Calculated properties

hexagonal CaCsSb (P6_3/mmc) was studied in DFT-HSE06, where its calculated Eg (direct) equals 1.04 eV.

Within DFT-HSE06, AgGaTe2 (I-42d) is found to have a calculated Eg (direct) of 1.18 eV. Experiment gives AgGaTe2 (I-42d) a band gap of 1.32 eV (chalcopyrite, 300 K).

Within DFT-HSE06, tetragonal O4VY (I4_1/amd) is found to have a calculated Eg (direct) of 4.49 eV. Experimentally, it has a band gap of 3.8 eV (zircon, single crystal, optical absorption and reflectance).

Within PBE0, trigonal BaO6SnW (P312) is found to have a calculated Eg (direct) of 4.82 eV, a D_calc of 6.29 g cm⁻³ and an energy above the convex hull of competing phases of 105 meV per atom.

orthorhombic AuLaS (Pnma) was studied in DFT-PBE, where its calculated Eg (direct) equals 0.43 eV.

Within DFT-HSE06, Na2ZnSnS4 (I-4) is found to have a calculated Eg (direct) of 3.13 eV. Experimentally, Na2ZnSnS4 (I-4) has a band gap of 3.1 eV (tetragonal).

tetragonal ordered MgTe0.25Se0.75 (I-42m) was studied in HSEsol, where its calculated Eg (direct) equals 3.21 eV, its D_calc equals 3.48 g cm⁻³ and its energy above the convex hull of competing phases equals 34 meV per atom.

Ba2(ClO4)Cl3 (Pmn21) was studied in DFT-HSE06, where its calculated Eg (direct) equals 6.95 eV.

Within DFT-HSE06, orthorhombic AuBaLuSe3 (Cmcm) is found to have a calculated Eg (direct) of 2.20 eV.

Within HSEsol, monoclinic Ba2P2S6 (P2_1/c) is found to have a calculated Eg (direct) of 4.18 eV, a D_calc of 3.47 g cm⁻³ and an energy above the convex hull of competing phases of -62 meV per atom. When it is measured, the band gap is 4.3 eV (powder, 295 K, UV-vis diffuse reflectance).

Within DFT-HSE06, Ba2CuZn2As3 (P63/mmc) is found to have a calculated Eg (direct) of 0.49 eV, a D_calc of 5.82 g cm⁻³ and an energy above the convex hull of competing phases of 15 meV per atom.

orthorhombic AgGaS4Zn2 (Pmn2_1) was studied in HSEsol, where its calculated Eg (direct) equals 2.80 eV, its D_calc equals 4.50 g cm⁻³ and its energy above the convex hull of competing phases equals 5 meV per atom.

Within DFT-HSE06, orthorhombic AlSSbSe2 (Pnma) is found to have a calculated Eg (direct) of 2.06 eV.

Within DFT-HSE06, K2AgBiCl6 (Fm-3m) is found to have a calculated Eg (direct) of 3.83 eV.

Within DFT-HSE06, orthorhombic Br6InNa2Sc (Cmc2_1) is found to have a calculated Eg (direct) of 2.50 eV.

Within DFT-HSE06, orthorhombic I4K2Mg (Cmmm) is found to have a calculated Eg (direct) of 4.23 eV.

Within HSEsol, orthorhombic GaNaS4Si (I222) is found to have a calculated Eg (direct) of 3.79 eV, a D_calc of 2.61 g cm⁻³ and an energy above the convex hull of competing phases of 10 meV per atom.

Within HSEsol, KCdSb (P-6m2) is found to have a calculated Eg (direct) of 0.77 eV and a D_calc of 4.37 g cm⁻³.

BeGaBS4 (I-4) was studied in HSEsol, where its calculated Eg (direct) equals 3.65 eV, its D_calc equals 3.13 g cm⁻³ and its energy above the convex hull of competing phases equals -7 meV per atom.

NaCaAlF6 (P-6c2) was studied in DFT-r2SCAN, where its calculated Eg (direct) equals 7.86 eV.

K5NaP2 (Pmmn) was studied in DFT-HSE06, where its calculated Eg (direct) equals 0.88 eV.

Within DFT-HSE06, monoclinic Ca2HgO6W (P2_1/c) is found to have a calculated Eg (direct) of 3.34 eV.

Within DFT-HSE06, NaCuSe (P4/nmm) is found to have a calculated Eg (direct) of 1.27 eV.

monoclinic F4LuRb (P2_1/m) was studied in DFT-HSE06, where its calculated Eg (direct) equals 9.04 eV.

Within DFT-r2SCAN, EuHBr (P4/nmm) is found to have a calculated Eg (direct) of 0.71 eV.

Within DFT-HSE06, orthorhombic AgLiS (Fddd) is found to have a calculated Eg (direct) of 1.71 eV.

Within DFT-r2SCAN, hexagonal O12Sc2W3 (P622) is found to have a calculated Eg (direct) of 4.07 eV.

orthorhombic ordered Mg0.75Zn0.25O (Cmmm) was studied in r2SCANh, where its calculated Eg (direct) equals 5.26 eV and its D_calc equals 4.51 g cm⁻³.

triclinic BrClPt (P-1) was studied in HSE06+D3, where its calculated Eg (direct) equals 2.45 eV, its D_calc equals 7.00 g cm⁻³ and its energy above the convex hull of competing phases equals 27 meV per atom.

Within DFT-HSE06, tetragonal AsAu2Cs (P4_12_12) is found to have a calculated Eg (direct) of 1.92 eV.

Within DFT-HSE06, hexagonal Li2NaSb2Y (P6_3/mmc) is found to have a calculated Eg (direct) of 1.02 eV, a calculated band gap including spin-orbit coupling of 0.42 eV, a D_calc of 4.09 g cm⁻³ and an energy above the convex hull of competing phases of 68 meV per atom.

Within DFT-r2SCAN, NiTaO4 (P2) is found to have a calculated Eg (direct) of 0.54 eV.